Calculated properties

According to MACE-MPA-0 (machine-learned potential), cubic Nb₃Sn (+1% uniaxial strain along [111]) has a lowest ω_opt(Γ) (< 0 if imaginary) of 78.36 cm^-1.

At the PET-OMat-S (machine-learned potential) level, Ti₄RhAu₇ (space group C2/m, No. 12) shows an E_f of -0.31 eV atom⁻¹.

According to PBEsol, CrPt2Pd (space group P4/mmm) has a magnetic moment of 0.65 μ_B/atom.

As measured, PdTe2 (P-3m1) has a volume of 23.90 Å³/atom (113 K, diffraction). At the PBEsol level, PdTe2 (space group P-3m1) shows a V/N of 23.9 Å³ per atom.

At the HSE06 level, Mg₃Mn₂HgS₆ (space group P3m1, No. 156) (remark: not the ground state) shows an a-axis lattice constant of 4.061 angstrom, a unit cell dimension c of 19.53 angstrom, a mass per unit volume of 3.428 g cm⁻³ and a mean nearest-neighbour distance of 2.460 angstrom.

At the r2SCAN+D3(BJ)-ATM level, WPtMo₂S₈ (space group P6̄m2, No. 187) shows an E_f of -0.72 eV atom⁻¹.

At the PET-MAD-S 1.6 (machine-learned potential) level, ZnPtSn (space group F4̄3m, No. 216) shows a lowest ω_opt(Γ) (< 0 if imaginary) of 134.2 cm^-1.

According to HISS, Hg₃ZnSTe₃ (space group Amm2, No. 38) has a directionally averaged hole effective mass (harmonic mean) of 0.127 mₑ.

According to r²SCAN, Ta₂W₂Al (space group I4/mmm, No. 139) (on the lattice of Ta2W2Cu) has an electronic density of states near the Fermi level (within about 0.2 eV) of 0.781 states/eV per atom.

At the MACE-MPA-0 (machine-learned potential) level, CaMgGa₂Al (space group I4̄m2, No. 119) shows a Hill shear modulus of 28.92 GPa, an isotropic Young's modulus in the Voigt–Reuss–Hill (VRH) scheme of 72.48 GPa, a C11 of 79.99 GPa, a C12 of 31.00 GPa, a C13 of 31.80 GPa and a C33 of 92.29 GPa.

According to PET-OMat-S (machine-learned potential), Ti₄CN₂ (space group I4/mmm, No. 139) has an E_f of -1.36 eV atom⁻¹.

According to PET-OMat-S (machine-learned potential), LaLiSTe (space group R3̄m, No. 166) has a Hill shear modulus of 18.01 GPa, an isotropic Young's modulus in the Voigt–Reuss–Hill (VRH) scheme of 47.04 GPa, a C11 of 65.91 GPa, a C12 of 34.17 GPa, a C13 of 27.11 GPa and a C33 of 57.11 GPa.

According to r²SCAN, CaAgGaAl₂ (space group I4mm, No. 107) has an electron-phonon resistivity at 300 K of 12.4 μΩ cm.

According to PBEsol, BaCdGaGe₂ (space group I4̄m2, No. 119) has a lowest ω_opt(Γ) (< 0 if imaginary) of 42.16 cm^-1.

According to PBEsol, In₂NSb (space group R3m, No. 160) has a V/N of 21.9 Å³ per atom.

At the HSE12 level, TaPdGeSi (space group Pmn21) shows a theoretical E_gap of 0.00 eV.

According to r²SCAN, InAlSb₂ (space group P4̄m2, No. 115) (+1.6% biaxial strain in the (001) plane, other dimensions held) has an E_strain of 5.541 meV atom⁻¹ and an avg. in-plane stress (+ = tension) of 1.664 GPa.

According to r2SCAN+D3(BJ), HfTeSe (space group C2/m, No. 12) (-1.5% biaxial strain in the (100) plane) has a distance from Te to its farthest first-shell neighbor of 2.879 angstrom and a (100) out-of-plane strain of 0.697 %.

According to PET-MAD-S 1.6 (machine-learned potential), Cs₂K₃LiF₆ (space group C2, No. 5) has a lowest ω_opt(Γ) (< 0 if imaginary) of -115.4 cm^-1.

At the PBEsol level, SbInSe₃ (space group R3c, No. 161) (remark: doubtful) shows an average electronic part of the relative permittivity of 17.04 and a static refractive index n(0) averaged over directions of 4.128.

At the BEEF-vdW level, CsBrF2 (space group P63/mmc) shows a directionally averaged hole effective mass (harmonic mean) of 3.939 mₑ, a C11 of 15.17 GPa, a C12 of 9.83 GPa, a C13 of 10.66 GPa and a C33 of 17.05 GPa.

Measurements on SiS2 (Ibam) find a formation enthalpy of -250.6 kJ/mol, or -0.8658 eV/atom (298 K). According to RPA@r2SCAN, orthorhombic SiS₂ (space group Ibam, No. 72) has an E_f of -0.87 eV atom⁻¹.

According to DSH, Zn₅S₄Se (space group I4̄, No. 82) has a theoretical E_gap of 3.75 eV.

According to rSCAN, BaSrFe₂O₆ (space group Fm3̄m, No. 225) has a magnetic moment of 0.80 μ_B/atom.